DFT results

| formula | symmetry | case | experimental value | theory | remark | result |
|---|---|---|---|---|---|---|
| CoPdRu2Si8 | #160 | - | - | PW91 | - | density of states within about 0.4 eV of the Fermi level 0.365 states/eV per atom |
| GaO8Sc3Zn2 | #166 | keeping the Zn2GaAl3O8 lattice | - | HSEsol | - | computed band gap 5.5 eV |
| KNaSb2O6 | R3 | - | - | SevenNet-0 (machine-learned potential) | - | energy of formation -1.7 eV per atom |
| GaGeSbSe4 | #119 | - | - | PW91 | - | density of states within about 0.2 eV of the Fermi level 0.318 states/eV per atom |
| AsHg2I | #156 | - | - | DFT-r2SCAN | - | density of states within about 0.2 eV of the Fermi level 0.281 states/eV per atom; mean Fermi velocity 6.815 10⁵ m/s |
| I2InTl | #123 | - | - | r2SCAN+rVV10 | - | mean electron mass 0.27 electron masses |
| strontium germanate | #155 | under 10 GPa | - | DFT (LDA) | - | mean electron mass 0.36 electron masses |
| InN2Sc | #123 | under 4.5 GPa | - | HSEsol | - | computed band gap 1.5 eV |
| AuGaSeTe | #99 | - | - | DFT-PBEsol | - | density of states within about 0.2 eV of the Fermi level 0.407 states/eV per atom; mean Fermi velocity 6.475 10⁵ m/s |
| MoS4W | - | two-dimensional structure, uniaxial strain of +3% in the sheet plane, transverse to the shortest primitive vector, no Poisson relaxation | - | DFT-PBEsol | - | lowest optical phonon at the zone centre (negative if imaginary) 137.2 cm⁻¹ |
| Mg2SSn2Te3 | #47 | biaxially strained by +1.5% in the (001) plane | - | DFT-PBEsol | - | computed band gap 0.0 eV |
| STeW | #187 | - | - | PBE+D3(BJ) | - | energy of formation -0.4 eV per atom |
| Ta2NbN3 | Imm2 | -1.5% uniaxial strain along [010] | - | PET-MAD-S 1.6 (machine-learned potential) | - | volume 11 Å³ per atom |
| Se3TeZn4 | #8 | [010] axis strained uniaxially by +1% | - | DFT-PBE | - | longest distance from Te to its first shell of neighbours 2.652 Å; mean transverse strain -0.284 % |
| CoIr2PtSi4 | #6 | - | - | vdW-DF-C09 | - | density of states within about 0.2 eV of the Fermi level 0.247 states/eV per atom |
| BaCaO4V | #107 | biaxially strained by +1.5% in the (100) plane | - | DFT-PBE | - | spin polarisation near the Fermi level 85.91 %; largest spin moment on one atom 0.899 μB |
| Ga2Th | #141 | biaxially strained by +1.6% in the (001) plane | - | MACE-MPA-0 (machine-learned potential) | without LO-TO splitting | top optical phonon 253 cm⁻¹ |
| Al3CuIr | #156 | - | - | DFT-PBEsol | - | density of states within about 0.2 eV of the Fermi level 0.199 states/eV per atom; Drude plasma energy (mean over directions) 5.103 eV; Drude plasma energy (in the basal plane) 5.561 eV; Drude plasma energy (along c) 4.033 eV; resistivity times mean free path, ρλ (mean over directions) 16.63 10⁻¹⁶ Ω m²; resistivity times mean free path, ρλ (in the basal plane) 13.89 10⁻¹⁶ Ω m² |
| lithium niobate | #12 | biaxially strained by -1% in the (001) plane | unstrained LiNbO3 (ilmenite, R3c): density 4.628 g/cm³ (single crystal) | DFT-PBE | - | lattice constant a 5.040 Å; lattice constant b 9.662 Å; lattice constant c 5.142 Å; density 3.993 g/cm³; mean distance to the nearest neighbour 1.976 Å; shortest distance from O to its first shell of neighbours 1.951 Å |
| GeHf2O8Si | #82 | under 3 GPa | - | GLLB-SC | - | computed band gap 7.6 eV |
| AsAu2BiO8 | #5 | [100] axis strained uniaxially by +3% | - | HSE06@PBE | - | computed smallest direct gap 2.513 eV |
| NaLaTi2O6 | Amm2 | - | - | DFT-PBE | - | mean electron mass 0.88 electron masses |
| AsAuCl6Cs2 | #123 | - | - | DFT-PBEsol | - | density 4.511 g/cm³; mean distance to the nearest neighbour 2.716 Å; lattice constant a 5.036 Å; lattice constant c 10.89 Å; mean distance from the As site to its 6 nearest neighbours 2.502 Å |
| Ga2In2SSe3 | #156 | [1-100] axis strained uniaxially by +0.5% | - | HSE06@PBE | - | computed smallest direct gap 0.982 eV |
| Al2NiRh | #123 | - | - | DFT-PBEsol | - | bulk modulus 190 GPa |
| Hg3Sb | #25 | keeping the Ag3Sb lattice | - | DFT-PBEsol | - | mean distance to the nearest neighbour 2.916 Å; mean distance from the Hg site to its 12 nearest neighbours 2.993 Å |
| R-manganese dioxide | - | - | volume 9.87 Å³/atom (diffraction) | MACE-MPA-0 (machine-learned potential) | - | volume 11 Å³ per atom |
| O2SnZn | #99 | - | - | rev-vdW-DF2 | without LO-TO splitting | top optical phonon 520 cm⁻¹ |
| Cl8InTa | #3 | - | - | PET-OMAD-S+D3(BJ) (machine-learned potential) | - | energy of formation -1.3 eV per atom |
| hexagonal barium titanate | #194 | [0001] axis strained uniaxially by -1% | - | DFT-PBE | - | mean transverse strain 0.228 % |
| rubidium telluride | #194 | - | - | DFT (LDA) | - | lowest optical phonon at the zone centre (negative if imaginary) 42.18 cm⁻¹ |
| Hf3O8Zr | #38 | - | - | r2SCAN+rVV10 | - | mean electron mass 0.90 electron masses |